Q: What does r2SCAN give for CrMnBe4 in F-43m?
A: The volume is 9.2 Å³ per atom.

Task: estimate the r2SCAN result for LuCrO4 in I4_1/a.
Answer: volume 11.2 Å³ per atom
Measurements on LuCrO4 (I41/amd) find a volume of 12.71 Å³/atom (diffraction).

Q: What does r2SCAN give for HfMn3Rh3Pd in R-3m?
A: The volume is 15.1 Å³ per atom.

Q: What does r2SCAN give for MnSO4 in Imma?
A: The volume is 13.7 Å³ per atom.
When MnSO4 (Cmcm) is measured, the volume is 12.09 Å³/atom (diffraction).